crystal & symmetry & case & functional & result & lab value \\
\hline
ClIPb & P4/nmm, No. 129 & - & rev-vdW-DF2 & D$_{calc}$ 6.68 g cm⁻³; energy relative to the most stable decomposition products 15 meV per atom & - \\
LiMgPt$_{2}$Sb$_{2}$ & P$\bar{4}$m2, No. 115 & - & r²SCAN, for the best-conducting or the mean polarisation & lowest plasmon energy for the electric field along the most conductive direction or averaged over directions 15.26 eV & - \\
HOPa & F$\bar{4}$3m, No. 216 & - & r2SCAN & D$_{calc}$ 10.66 g cm⁻³; energy relative to the most stable decomposition products 92 meV per atom; cohesive energy (E$_{coh}$) 5.86 eV atom⁻¹; total density of states (TDOS) at E$_{F}$ 0.24 per eV per atom & - \\
BaCdSb2 & I4/mmm & - & HSE06 & computed bandgap energy 0.00 eV & - \\
Mo2AlSi2 & I4/mmm & - & r2SCAN & net spin moment 0.28 μB per atom & - \\
NiCrO4 & Cmmm & - & r2SCAN & ΔH$_{f}$ -1.49 eV atom⁻¹ & - \\
Cs2Bi2GeTe5 & R3m & - & HSE06 & computed minimum vertical gap between the valence and conduction bands 1.73 eV & - \\
antiperovskite AsMg$_{3}$N & Pm$\bar{3}$m, No. 221 & - & HSE06 & low-frequency dielectric constant 30.8 & - \\
Ba4SnS5 & I4/mmm & - & HSE06 & net spin moment 0.00 μB per atom & - \\
Sc3CdN & Pm-3m & - & r2SCAN & net spin moment 0.00 μB per atom & - \\
As$_{4}$MgSi$_{2}$Zn & I$\bar{4}$, No. 82 & - & TASK & computed bandgap energy 2.05 eV & - \\
BaCuTe2 & P4/nmm & wavelength: 633, thickness: 10 & r²SCAN, from the optical spectrum & ħω_p (Drude) 4.76 eV & - \\
GaLiO$_{4}$Rb$_{4}$ & I222, No. 23 & - & r2SCAN & ΔH$_{f}$ -1.66 eV atom⁻¹ & - \\
RbGdS2 & R-3m & - & r²SCAN+rVV10 & D$_{calc}$ 4.62 g cm⁻³; energy relative to the most stable decomposition products -184 meV per atom; cohesive energy (E$_{coh}$) 4.96 eV atom⁻¹ & - \\
F$_{6}$PbTh & P$\bar{6}$m2, No. 187 & - & HSE06 & computed minimum vertical gap between the valence and conduction bands 5.81 eV & - \\
AsCsF$_{4}$ & P2$_{1}$, No. 4 & - & r2SCAN & volume per atom 20.9 Å³ per atom & volume = 21.10 Å³/atom (diffraction) \\
AgF$_{6}$K$_{2}$Tl & R3, No. 146 & - & the Bethe-Salpeter equation (on r²SCAN's bands) & lowest singlet exciton binding energy from the Bethe–Salpeter equation 1.795 eV; energy of the first bright exciton relative to the lowest singlet exciton 709 meV; first bright exciton's total oscillator strength 0.13 per nm³; oscillator strength f of the lowest-energy bright exciton, maximized over light polarization 0.2 per nm³; exciton singlet–triplet splitting 283.6 meV & - \\
BaNiSn$_{3}$ & I4mm, No. 107 & - & r2SCAN & D$_{calc}$ 7.16 g cm⁻³; energy relative to the most stable decomposition products 10 meV per atom; cohesive energy (E$_{coh}$) 3.79 eV atom⁻¹; total density of states (TDOS) at E$_{F}$ 0.38 per eV per atom & - \\
Sb2O3 & Pnma & - & r2SCAN & ΔH$_{f}$ -1.39 eV atom⁻¹ & Sb2O3 (phase not stated): formation enthalpy = -168.4 kcal/mol (298 K) \\
α-H$_{2}$Mg & P4$_{2}$/mnm, No. 136 & - & r2SCAN & net spin moment 0.00 μB per atom & - \\
RaHf4S8 & R3m & - & r2SCAN & volume per atom 27.6 Å³ per atom & - \\
Na$_{2}$Pd & I4/mcm, No. 140 & - & r2SCAN & imaginary part of the interband dielectric function averaged over 800–2500 nm 6.4; average C$_{abs}$/V of a small sphere in water (λ = 700–1350 nm) 10.1 μm² per μm³; average C$_{abs}$/V of a small sphere in water (λ = 400–700 nm) 42.4 μm² per μm³ & - \\
Cu$_{3}$MgS$_{8}$ & C2/m, No. 12 & - & r2SCAN & net spin moment 0.00 μB per atom & - \\
GaN$_{4}$NaSi$_{2}$ & I$\bar{4}$, No. 82 & wavelength: 1064 & at 1064 nm, r²SCAN carried to HSE06's gap by Miller's rule & d$_{eff}$ (1064 nm, best phase-matching direction) 0.00 pm/V; d_eff²/n³ for phase-matched SHG at 1064 nm 0.00 pm²/V²; powder SHG coefficient at 1064 nm 1.47 pm/V; max. d$_{SHG}$ (all polarizations parallel, λ = 1064 nm) 2.00 pm/V & - \\
Cl$_{2}$Ru$_{3}$Y$_{4}$ & I4/mmm, No. 139 & - & r²SCAN+rVV10 & current spin polarization (I$_{maj}$ − I$_{min}$)/(I$_{maj}$ + I$_{min}$) 0.0 %; rms Fermi velocity 5.45 10⁵ m/s; electron mean free path–resistivity product λρ_0 26.4 10⁻¹⁶ Ω m²; ρλ figure of merit along the optimum axis 17.8 10⁻¹⁶ Ω m²; largest principal plasma frequency 4.12 eV; plasma frequency spread Δω$_{p}$ (max − min) 3.62 eV & - \\
BBeNaO$_{3}$ & C2/m, No. 12 & - & r²SCAN+rVV10 & computed bandgap energy 5.18 eV & - \\
defect chalcopyrite Al$_{2}$CdSe$_{4}$ & I$\bar{4}$, No. 82 & - & r2SCAN & volume per atom 26.1 Å³ per atom & volume = 25.20 Å³/atom (diffraction) \\
I$_{4}$PdTl$_{2}$ & P4/mmm, No. 123 & - & r²SCAN+rVV10 & D$_{calc}$ 6.14 g cm⁻³; energy relative to the most stable decomposition products 34 meV per atom; cohesive energy (E$_{coh}$) 2.63 eV atom⁻¹ & - \\
LiBH4 & I-4 & - & r²SCAN+rVV10 & volume per atom 8.2 Å³ per atom & - \\
RbBa(CO3)F & P-6m2 & - & r2SCAN & D$_{calc}$ 3.75 g cm⁻³; energy relative to the most stable decomposition products 22 meV per atom; cohesive energy (E$_{coh}$) 5.39 eV atom⁻¹ & - \\
BaTaS3 & P63/mmc & - & vdW-DF-cx & ΔH$_{f}$ -1.62 eV atom⁻¹ & - \\
Ba$_{2}$Cl$_{2}$Se & P$\bar{4}$m2, No. 115 & - & r²SCAN+rVV10 & computed bandgap energy 1.85 eV & - \\